DFT results

Compound  Symmetry  Case  Method  Remark  Result  measured
Ge2Ga2S5  P-3m1  -  LDA  doubtful: it includes the strain energy of another functional's geometry  formation energy -0.50 eV per atom  -
SnS2  P42/nmc  -  r2SCAN+D3(BJ)  -  lowest ω_opt(Γ) (< 0 if imaginary) 37.56 cm^-1  -
RuNiGaAl  P4mm  -2% biaxial strain in the (001) plane  LDA  -  density of states N(E) averaged over approximately EF ± 0.2 eV 0.348 states/eV per atom; average electron speed at the Fermi level 5.434 10⁵ m/s; E_strain 10.79 meV/atom; half-trace of the in-plane stress tensor (compression negative) -6.865 GPa  -
KPd2O3  R-3m  -0.5% biaxial strain in the (0001) plane  PBE  -  strain perpendicular to the (0001) plane 0.327 %  -
Hf2Zr2TiN5  I4mm  +1.2% shear strain between [001] and [110]  PBE  -  density of states N(E) averaged over approximately EF ± 0.2 eV 0.351 states/eV per atom  -
Sr2MgWO6  I4/m  +2% biaxial strain in the (001) plane  PBE  -  lowest ω_opt(Γ) (< 0 if imaginary) -67.09 cm^-1  -
ScBN2  P-3m1  -  r2SCAN+rVV10  -  formation energy -0.22 eV per atom  -
Hf4C3N  Pm-3m  -  SevenNet-0 (machine-learned potential)  -  formation energy -1.24 eV per atom  -
ZrPtS2Se2  P2/m  -  PBE+D3(BJ)  -  crystal density 6.834 g/cm^3; average distance from each atom to its closest neighbor 2.500 Å; cell parameter a 5.716 Å; b 3.657 Å; cell parameter along the c axis 5.911 Å; conventional-cell β 91.45 deg  -
BaZrO3  I4/mcm  on the lattice of SrZrO3  PBEsol  -  electron effective mass m* 0.51 mₑ  -
ordered Mg0.5Zn0.5Se  P3m1  +1.6% biaxial strain in the (0001) plane, other dimensions held  HSE06@PBE  -  computed minimum vertical band gap 2.507 eV  -
BaCaTi2O6  P4/mmm  +2.25% uniaxial strain along [100]  PBEsol  -  E_strain 4.551 meV/atom; uniaxial stress (+ tensile, − compressive) 5.445 GPa  -
ordered In0.75Ga0.25N  Pm  +2% uniaxial strain along [010]  GFN1-xTB (tight binding)  -  volume 16.2 Å³/atom  -
ordered Ir2Si0.5Ge0.5  P-6m2  -  PBEsol  -  crystal density 17.37 g/cm^3; average distance from each atom to its closest neighbor 2.509 Å; cell parameter a 4.190 Å; cell parameter along the c axis 5.468 Å; mean radius of the first coordination shell around the iridium site 2.710 Å  -
GdPt2Si2  I4/mmm  -  r2SCAN+D3(BJ)-ATM  -  magnetic moment 1.44 μB/atom  -
cubic perovskite TlMnF3  -  on the lattice of KMnF3  r²SCAN  -  polycrystalline Poisson's ratio ν (Hill average) 0.343; longitudinal sound velocity vl (polycrystalline) 4.346 km s⁻¹; vt (polycrystal) 2.124 km s⁻¹; Debye temperature derived from elastic moduli 290.2 K  -
Pt5NiGe3Si  Amm2  -  MACE-MPA-0 (machine-learned potential)  -  volume 15.7 Å³/atom  -
Cd4Hg4S7Se  Pm  -  RPBE  -  formation energy -0.58 eV per atom  -
ordered AlP0.5As0.5  R3m  at 1.5 GPa  PBEsol  -  cell parameter a 3.918 Å; cell parameter along the c axis 19.20 Å; crystal density 3.121 g/cm^3; average distance from each atom to its closest neighbor 2.379 Å; distance from phosphorus to the closest atom in its first coordination shell 2.357 Å; first-shell P bond distance (max.) 2.381 Å  -
Ta6AsP5  P-62m  +1% uniaxial strain along [0001]  PBEsol  -  average Poisson strain -0.393 %  -
Sn2SiGeO8  Pmmm  -1% biaxial strain in the (001) plane  rigid-ion Morse (force field)  -  E_strain 3.884 meV/atom; half-trace of the in-plane stress tensor (compression negative) -6.088 GPa  -
Mn  Im-3m  at 6 GPa  r²SCAN  doubtful  largest single-site spin moment (m_max) 1.268 Bohr magnetons  Mn (α-Mn, I-43m) at ambient pressure: ordered moment = 1.78 μB (for Mn, second of four inequivalent Mn sites)
InCu3O2  R-3m  +3.6% biaxial strain in the (0001) plane  PBEsol  -  volume 15.7 Å³/atom  -
hetaerolite (ZnMn2O4)  -  -  PBEsol  not the ground state  volume 10.8 Å³/atom  volume = 10.80 Å³/atom (diffraction)
YSbTeSe  R3m  -  PBE  -  formation energy -0.65 eV per atom  -
TaTi2VSi4  Pmmm  -  PBE  -  volume 14.6 Å³/atom  -
MgSnN2  R3m  at 5 GPa  PET-OMAD-S (machine-learned potential)  -  volume 13.5 Å³/atom  -
BaSrHfPbO6  F-43m  -  RPBE  -  electron effective mass m* 0.32 mₑ  -
YSc3O6  R3  +0.8% uniaxial strain along [0001]  PBE  doubtful  directional harmonic mean hole mass ⟨1/mh*⟩⁻¹ 1.147 mₑ  -
Pd2TeSeS2  -  atomically thin sheet, +2% biaxial strain in its plane  PBE  -  computed minimum vertical band gap 1.442 eV  -
HgVF4  I41md  -  PBE+U  -  magnetic moment 0.00 μB/atom  -
AlNbO4  P-4m2  -  PBE  without LO-TO splitting  top zone-centre optical mode 709 cm^-1  -